At the PET-OMat-S (machine-learned potential) level, a substitutional S impurity at the B site in YRh₃B₂ (P6/mmm, hexagonal) (1/12 substitution) shows a substitutional energy of 0.5 eV.

According to r2SCAN+rVV10, a neutral S vacancy in Ti₆CoS₂ (P31m, trigonal) (cell size N_atoms = 27) has a density of states N(E) averaged over approximately EF ± 0.4 eV of 0.860 states/eV per atom.

At the r2SCAN level, the (112̄0) SrAuBi surface (P6₃mc, hexagonal) (9.6 Å slab) (remark: doubtful: so small a gap may close between the k-points) shows a calculated Eg of 0.0 eV.

According to OFR2, a neutral Si vacancy (site 1 of 5) in SnSi₃ (P4̄m2, tetragonal) (cell size N_atoms = 24) has a calculated HOMO-LUMO gap of 0.000 eV.

According to r2SCAN+rVV10, Br substituting for S (site 2 of 6) in KP2BiS6 (P21) (1 in 24) has a calculated HOMO-LUMO gap of 0.810 eV.

According to vdW-DF2, Ag substituting for Mg in BaCaMgAu2 (I-4m2) (1 in 5) has a substitutional energy of -0.4 eV.

According to HISS, the (100) B-type lutetium sesquioxide surface (17.9 Å slab) has a calculated lowest direct bandgap of 5.462 eV. When bulk Lu2O3 (Ia-3) is measured, the band gap is 5.5 eV (optical edge).

At the PBEsol+D3(BJ) level, cuprous nitrate (CuNO₃) (R3̄c, rhombohedral) shows a calculated widest DOS gap near the Fermi level EF of 0.357 eV and a calculated HOMO-LUMO gap of 0.357 eV.

At the r2SCAN+rVV10 level, Nb₆WPd (I4/mmm, tetragonal) shows a density of states N(E) averaged over approximately EF ± 0.2 eV of 0.715 states/eV per atom.

At the r2SCAN level, Ag₄TeSeS₆ (P1, triclinic) (remark: doubtful) shows a hole eff. mass (directional harmonic avg.) of 1.368 m0.

At the PBEsol level, Pb substituting for Ta in ScTa2Fe9 (C2/m) (1 in 6) shows a substitutional energy of 2.1 eV.

According to r2SCAN, Y₄HfCN₄ (I4/m, tetragonal) has a density ρ of 7.029 g/cm^3, a mean distance to the closest neighbouring atom of 2.360 Å, an a of 7.678 Å, a lattice constant c of 4.826 Å, an average distance between N and its 6 nearest neighbours of 2.425 Å and an average distance between C and its 6 nearest neighbours of 2.423 Å.

According to HSE06, a substitutional P impurity at the Se site in HfSe (I4₁md, tetragonal) (1/18 substitution) (remark: doubtful: it includes the strain energy of another functional's geometry) has a substitutional energy of -0.3 eV.

At the HSE06 level, the (100) facet of potassium aurate(III) (KAuO₂) (Cmcm, orthorhombic) (4.3 Å slab) shows a CBM depth below vacuum of 1.0 eV.

At the r2SCAN+rVV10 level, a substitutional Se impurity at the As site in Rb₂AsP₂ (Fmmm, orthorhombic) (1/6 substitution) shows a total magnetization of the cell of 1 Bohr magnetons and a max. atomic spin moment ms of 0.100 Bohr magnetons.

According to PBEsol, P substituting for S in BaAg2SiSTe3 (P1) (1 in 4) has a substitutional energy of 1.6 eV.

At the HSE06 level, the (0001) Ti₂Pt₃Zn₂ surface (R3̄m, rhombohedral) (6.6 Å slab) shows a calculated Eg of 0.0 eV.

According to SCAN, a substitutional Sn impurity at the Pd site in CsCl-type PdAl (dopant: Sn, 12.5%) has a density of states N(E) averaged over approximately EF ± 0.4 eV of 0.223 states/eV per atom.

At the HSE06 level, the (112̄0) AgMnSe₂ surface (R3m, rhombohedral) (3.7 Å slab) (remark: not the ground state) shows an ionization energy of 5.4 eV.

At the TM level, a neutral Pd vacancy (site 1 of 5) in Pd₁₂Sn₃Bi (P4/mmm, tetragonal) (cell size N_atoms = 32) shows a density of states N(E) averaged over approximately EF ± 0.4 eV of 0.339 states/eV per atom.

According to v2-sregTM, a substitutional Zn impurity at the In site in Mg₂InGa (P4/mmm, tetragonal) (dopant: Zn, 12.5%) has a density of states N(E) averaged over approximately EF ± 0.4 eV of 0.373 states/eV per atom.

At the TASK level, the (001) MoInO₄ surface (P2₁/c, monoclinic) (7.3 Å slab) shows a net magnetization of 0.0 Bohr magnetons per atom.

At the HISS level, an isolated sheet of RhSbSe₄ shows an ionization energy of 6.5 eV.

According to r2SCAN+SOC, Sr₂Zn₄In₃Ge (C222, orthorhombic) has a density of states N(E) averaged over approximately EF ± 0.4 eV of 0.359 states/eV per atom.